Computed values

compound & symmetry & case & experimental value & theory & remark & result \\
\hline
GaYN$_{2}$ & Pmc2$_{1}$ & - & - & HSE06 hybrid DFT & - & computed band gap 2.33 eV \\
Bi$_{2}$Mg$_{2}$Ba & P$\bar{3}$m1 & - & volume = 33.63 Å³/atom (diffraction) & r²SCAN+rVV10 & - & volume 33.8 Å³ per atom \\
Sc4O5 & I4/m & - & - & r²SCAN, with independent particles & - & film's extinction coefficient k at 365 nm 0.22; film's refractive index n at 365 nm 1.39 \\
Cu$_{2}$YSi$_{2}$ & I4/mmm & (1 0 3) facet & - & DFT (PBEsol) & - & surface energy 1.52 J/m² \\
tetradymite-type Bi2Te2Se & R-3m & - & - & rev-vdW-DF2 & - & net magnetic moment 0.00 μB per atom \\
NbMnLaCaO$_{6}$ & P2$_{1}$ & temperature: 300 & - & r²SCAN+U & - & share of the heat-carrying phonons' scattering that is by four-phonon collisions at 300 K by the Boltzmann equation in r2SCAN+U 7.9 %; free path beyond which half of the heat is carried at 300 K by the Boltzmann equation in r2SCAN+U 29.2 nm \\
half-Heusler BiCoHf & F$\bar{4}$3m & - & - & r²SCAN+rVV10 & - & computed least direct gap 1.72 eV; computed band gap with spin-orbit coupling 1.12 eV \\
6H-perovskite Ru$_{2}$InBa$_{3}$O$_{9}$ & - & - & - & r2SCAN meta-GGA & - & bulk modulus 134 GPa \\
Sr$_{2}$Ge & Fm$\bar{3}$m & - & - & TASK & - & computed excess of the least direct gap over the band gap in TASK 0.00 eV \\
Hf2RuAl3 & P63/mmc & - & - & r2SCAN meta-GGA & - & bulk modulus 155 GPa \\
Ge$_{2}$SeS$_{2}$ & Cc & - & - & perturbation theory (r²SCAN) & - & electronic permittivity, as AMSET was given it 6.1 \\
InCd$_{2}$AgS$_{4}$ & I$\bar{4}$2m & - & - & r²SCAN+rVV10 & - & formation energy -0.67 eV per atom \\
Y$_{2}$SiP & Cmcm & (0 1 0) facet & - & r2SCAN meta-GGA & - & surface energy 1.00 J/m² \\
defect chalcopyrite Ga$_{2}$CdTe$_{4}$ & - & - & - & r2SCAN meta-GGA & - & net magnetic moment 0.00 μB per atom \\
Er1 Fe6 Ge6 & P6/mmm & - & - & r²SCAN+DMFT at 600 K with a fixed double counting & - & resistivity's change with a tenth of the assumed scattering rate 17 %; paramagnet's electronic thermal conductivity at 600 K by DMFT 11.4 W/(m K) \\
Sn$_{2}$InY & Cmmm & - & - & r2SCAN meta-GGA & - & volume 26.7 Å³ per atom \\
In$_{6}$Au$_{4}$Rb & P$\bar{6}$m2 & - & - & the bands' velocities (r²SCAN, with PBEsol's spin-orbit correction) & - & plasma energy in r2SCAN, with any correction for spin-orbit coupling 4.92 eV \\
cubic SnO$_{2}$ & Pa$\bar{3}$ & - & - & HSE06 hybrid DFT & - & net magnetic moment 0.00 μB per atom \\
FeCr2Se4 & C2/m & - & - & Boltzmann equation in r²SCAN & - & share of the lattice thermal conductivity that is tunnelling between modes at 300 K by the Boltzmann equation in r2SCAN 5.37 %; mean width of the phonons, as a share of their frequency, at 300 K by the Boltzmann equation in r2SCAN 2.02 % \\
GaSiO$_{3}$ & P4$_{3}$2$_{1}$2 & - & - & HSE06 hybrid DFT & - & computed least direct gap 4.88 eV \\
Ga$_{5}$Ir$_{6}$Mn & Immm & - & - & r2SCAN meta-GGA & - & shear modulus 94 GPa; Young's modulus 250 GPa \\
Ru$_{2}$La$_{2}$Si$_{2}$C & C2/m & gap: HSE06 & - & an index that was given by hand & with an index that was given by hand & mask's difference in best focus between two pitches 8.8 nm; thickness for an optical density of 3 at 193 nm 58 nm; contrast of the mask's dense lines 94.5 %; film's refractive index n at 193 nm 1.45; film's extinction coefficient k at 193 nm 1.90 \\
PtSiSb & Pbca & - & - & r²SCAN+rVV10 & - & bulk modulus 140 GPa \\
ScPdSn & P-62c & (11-22) surface & - & r2SCAN meta-GGA & - & surface energy 1.10 J/m² \\